* SrPbHf₂O₆ (#121): HSE06@PBE theoretical electronic band gap 4.67 eV
* CdO (Fm-3m): PBEsol mean atomic volume 13.0 Å^3/atom [measured: volume = 12.95 Å³/atom (diffraction)]
* Fe₂CoNi (#44): r2SCAN+rVV10 density of states within about 0.2 eV of the Fermi energy 0.718 states/eV per atom, average v_F 3.154 10⁵ m/s, degree of spin polarisation around E_F -63.47 %, maximum local spin moment 2.848 Bohr magnetons
* LiGaS₂ (#115): revPBE (remark: doubtful: it includes the strain energy of another functional's geometry) energy relative to the Pmn21 ordering -68.03 meV atom⁻¹
* GeSSe, sheet: PBE (remark: without LO-TO splitting) highest-frequency Γ mode without LO–TO splitting 360 cm^-1
* TiMoIrAg (Pmm2): LDA density 12.41 g/cm³, ⟨d_NN⟩ 2.717 Å, lattice parameter a 2.781 Å, cell length b 4.439 Å, cell length c 4.813 Å, Ti-site bond length averaged over the 12 nearest neighbours 2.757 Å
* MnCoF₄ (#35), ε_[010] = -0.8%, uniaxial: PBE (remark: doubtful) hole effective mass m_h* harmonically averaged over directions 5.911 m₀
* GaB₄N₃Sb₂ (#160): PET-MAD-S 1.6 (machine-learned potential) lowest q = 0 optical phonon frequency ν_opt (minus sign if imaginary) -107.1 cm^-1
* LaBiSc2O6 (P-3m1), on the lattice of LaYSc2O6: LDA theoretical E_g^dir 2.061 eV
* Mo₃ReS₈ (#44), +2% equibiaxial strain in (010), other strain components zero: r2SCAN+D3(BJ) density of states within about 0.4 eV of the Fermi energy 0.311 states/eV per atom, E(ε) − E(0) 8.765 meV atom⁻¹, average of the two in-plane principal stresses (tension taken as positive) 3.953 GPa
* Ge₂Sc₂Te₅ (#8): B3LYP theoretical electronic band gap 1.79 eV
* cubic CsPbBr3 (Pm-3m): PBE average electron effective mass 0.23 m₀